Computed values

Ba6RhPd2Au (R3) | r2SCAN+SOC | density of states within about 0.4 eV of the Fermi energy 0.593 states/eV per atom
Sc4Sb2PS (P2/m) | OFR2 | density of states within about 0.4 eV of the Fermi energy 0.354 states/eV per atom
RhNi4Cu4 (I4/mmm), (100) face, slab thickness = 7.6 Å | r2SCAN | surface energy γ 2.0 J/m^2
HfMn2Al4 (I4/mmm) | PBEsol+DMFT | largest persistent d-electron local moment in the paramagnet 1.808 μB | highest instantaneous on-site magnetic moment of the d electrons 2.563 μB
A15 V3Pt | r2SCAN | calculated VBM–CBM gap 0.0 eV; vs experiment: band gap = 0 eV (a metal, no gap)
GaAlBN3 (P21), Ge substituting for B, 1 in 6 | LDA | cell spin magnetic moment 0.926 μB | largest on-site spin moment 0.337 μB
ordered InSe0.875S0.125 (R3m) | evGW0@PBEsol | calculated VBM–CBM gap 1.2 eV
wolframite-type MgWO4, bromine at the oxygen position (Br_O) (next to 1 W), 1 of 16 replaced | DD-PBE0 | calculated energy gap between occupied and unoccupied states 2.708 eV | cell spin magnetic moment 1 μB | largest on-site spin moment 0.757 μB
TlAt (Fm-3m), (001) surface, 7.0 Å film | PBEsol+SOC | electron affinity χ 3.3 eV
L10 PtHg, (110) face, slab thickness = 12.6 Å | HSE06 | calculated VBM–CBM gap 0.0 eV
ordered MgS0.5Se0.5 (Pmmn), (100) face, slab thickness = 5.6 Å | r2SCAN | mean nearest-neighbour distance 2.557 Å | geometric slab thickness excluding atomic radii 3.942 Å | shortest nearest-neighbor distance 2.483 Å
Mg2RhSi (P63/mmc), (10-10) surface, 10.8 Å film | r2SCAN+rVV10 | work function 3.7 eV
LuAlO3 (Pnma), (001) face, slab thickness = 7.6 Å | r2SCAN | surface energy γ 1.9 J/m^2
K6AsBi (P-6m2) | HSE06 | calculated direct band gap 0.564 eV
La5SnGe2 (Fmmm), neutral vacant tin site (Va_Sn), 32 atoms per supercell | LDA | density of states within about 0.4 eV of the Fermi energy 1.167 states/eV per atom
LaCu2AsP (Cmcm) | MACE-MPA-0 (machine-learned potential) | incompressibility 85 GPa
La8Ag2Al (C2/m), (110) face, slab thickness = 9.8 Å | HSE06 | work function 2.7 eV
Hf4ZrS5Se5 (Cm), phosphorus at the selenium position (P_Se) (site 5 of 5), 1 of 10 replaced | PET-MAD-S 1.6+D3(BJ) (machine-learned potential) | substitutional energy 2.0 eV
β-Nb2C, lanthanum at the niobium position (La_Nb), 1 of 18 replaced | HISS | density of states within about 0.4 eV of the Fermi energy 0.381 states/eV per atom
HfTiSiGe (P21/m) | PBEsol | min. optical phonon freq. at Γ (imag. as negative) 109.8 1/cm
ilmenite NiTiO3 (R-3) | r2SCAN (remark: not the ground state) | lattice constant a 5.024 Å | lattice parameter c 13.72 Å; vs experiment: a = 5.044, c = 13.819 Å (ilmenite)
Ag5Pb2O6 (P-31m), bismuth at the silver position (Bi_Ag) (3-fold site), 1 of 10 replaced | vdW-DF3-opt1 (remark: doubtful: it includes the strain energy of another functional's geometry) | substitutional energy -0.4 eV
Ca2MgTl4Al2 (C2/m) | PBEsol | calculated VBM–CBM gap 0.0 eV
RbKNaSb (P-3m1), (10-10) surface, 4.9 Å film | MS1 (remark: doubtful: it includes the strain energy of another functional's geometry) | surface energy γ 0.2 J/m^2
BaSb2P (C2/m), neutral vacant barium site (Va_Ba), 32 atoms per supercell | r2SCAN | mean outward relaxation of the nearest neighbours around the defect -0.022 Å | maximum atomic displacement in the host lattice 0.216 Å
Pd3Au2Al (Cmmm) | PET-OMAD-S (machine-learned potential) | incompressibility 174 GPa
InAl4As3Sb2 (C2), (100) face, slab thickness = 9.4 Å | PBEsol | surface energy γ 1.0 J/m^2
Ga2GeSe (I-42d) | PET-OMAD-S (machine-learned potential) | E_form -0.3 eV per atom
Te6AsP7 (Pm) | HSE06+D3(BJ) (remark: doubtful: it includes the strain energy of another functional's geometry) | enthalpy of mixing ΔH_mix from the R-3m end members Te3As4 and Te3P4 -12.51 meV/atom
ZrTi2VSi8 (Amm2), neutral vacant silicon site (Va_Si) (next to 4 Si, 2 Ti and 2 V), 36-atom cell, chemical potentials of the pure elements | HSE06 (remark: doubtful: it includes the strain energy of another functional's geometry) | formation enthalpy 0.7 eV
Y3CoTe (P21/m), (010) face, slab thickness = 11.6 Å | r2SCAN | work function 2.8 eV
In2GaSe3 (C2/m), cadmium at the indium position (Cd_In) (next to 1 In and 3 Se), 1 of 12 replaced | r2SCAN+D3(BJ) | substitutional energy 1.0 eV